Simulation summary

Compound & Space group & measured & Method & Remark & Result \\
\hline
YSi & Cmcm, No. 63 & - & a learned potential, Reuss's bound at 300 K, on a structure that the potential relaxed and DFT didn't & - & Reuss-averaged bulk modulus B$_{R}$ at 300 K (ML potential) 94.5 GPa \\
SrPd2Si2 & P4/nmm & - & r2SCAN & - & cell volume per atom 19 Å³/atom \\
MgInCl$_{3}$ & Pm$\bar{3}$m, No. 221 & - & r²SCAN+rVV10 with independent particles and G0W0's gap, where absorption reaches 1 per μm & - & optical absorption edge taken at α = 1 μm⁻¹ 5.65 eV \\
Pd3AuTl2Se & I4/mmm & - & r²SCAN+rVV10 & - & cell volume per atom 20 Å³/atom \\
CaPdAs & Pnma, No. 62 & - & r2SCAN & - & calculated energy gap 0.0 eV \\
anatase (TiO$_{2}$) & - & TiO2 (I41/amd): exciton binding = 0.18 eV (for the direct exciton, relative to the direct gap, at 20 K, by photoemission and ellipsometry, on an n-doped single crystal) & the Bethe-Salpeter equation (on r²SCAN's bands) & - & S$_{1}$ exciton binding energy (BSE) 0.268 eV; energy of the first bright exciton relative to the lowest singlet exciton 0.000 meV; total oscillator strength per unit volume of the lowest-energy bright exciton 3.15 per nm³; f$_{osc}$ (first bright exciton, optimal polarization) 4.7 per nm³; ΔE$_{ST}$ 14.0 meV \\
BeAl$_{2}$S$_{4}$ & I$\bar{4}$, No. 82 & - & r2SCAN & without LO-TO splitting & highest optical phonon frequency at Γ 545 cm⁻¹ \\
Ca$_{8}$As & P$\bar{3}$m1, No. 164 & - & r2SCAN & - & maximum local magnetic moment 0.08 μ_B \\
HfSiS & I4/mmm, No. 139 & - & PBEsol & - & ΔE$_{f}$ -1.2 eV/atom \\
CsAu$_{2}$Zn & R$\bar{3}$m, No. 166 & - & r2SCAN & - & ΔE$_{f}$ -0.3 eV/atom \\
LiIrIn$_{2}$ & Fm$\bar{3}$m, No. 225 & - & r2SCAN & - & ΔE$_{f}$ -0.4 eV/atom \\
nitratine (NaNO$_{3}$) & - & - & HSE06 & - & calculated minimum direct band gap 5.46 eV \\
ordered CuI$_{0.5}$Br$_{0.5}$ & P3m1, No. 156 & - & r²SCAN+D4 & - & minimum VB1–VB2 splitting over states near the VBM 0.00 eV; minimum eigenvalue of the hole effective-mass tensor 1.42 m_0; highest hole effective mass in any crystal direction 15.07 m_0; splitting between the top two valence bands at the VBM 0.00 eV; average in-plane hole effective mass 1.42 m_0 \\
K$_{2}$Sr$_{2}$ThO$_{5}$ & C2/m, No. 12 & - & r2SCAN & - & cell volume per atom 18 Å³/atom \\
Pb$_{2}$SnF$_{6}$ & Aem2, No. 39 & - & r²SCAN+rVV10 & - & calculated energy gap 3.7 eV \\
WO3 & I41md & WO3 (P21/c): formation enthalpy = -842.9 kJ/mol & r2SCAN & - & ΔE$_{f}$ -2.3 eV/atom \\
Cs$_{2}$PtI$_{6}$ & I4/mmm, No. 139 & - & r²SCAN+rVV10 & - & magnetic moment 0.0 μB/atom \\
ScNi2Ga & Fm-3m & - & r2SCAN & - & mass density 7.18 g/cm3; signed distance to the hull of all other phases (positive above) 17 meV per atom; cohesive energy per atom 4.60 eV/atom; DOS(E$_{F}$) 0.57 per eV per atom \\
Re$_{2}$BeAl & P4mm, No. 99 & - & PBEsol with the coupling to phonons & - & electronic specific heat coefficient γ 4.71 mJ/(mol K²) \\
Li$_{2}$AgSb & F$\bar{4}$3m, No. 216 & - & r²SCAN+rVV10 & - & lowest optical phonon frequency at Γ 111 cm⁻¹; highest phonon frequency at Γ with the non-analytical term correction 312 cm⁻¹; average frequency of the IR-active modes 157 cm⁻¹ \\
V$_{2}$C & Pnnm, No. 58 & - & phonons alone in PBEsol, at 300 K & - & electron mean free path at 300 K 6.4 nm \\
GeH$_{4}$ & I$\bar{4}$3m, No. 217 & - & r²SCAN+rVV10 & - & calculated minimum direct band gap 6.81 eV \\
Hg5O2 & P-1 & - & rVV10 & - & magnetic moment 0.0 μB/atom \\
Na$_{2}$TlBi & Fm$\bar{3}$m, No. 225 & - & r²SCAN+rVV10 & without LO-TO splitting & highest optical phonon frequency at Γ 159 cm⁻¹ \\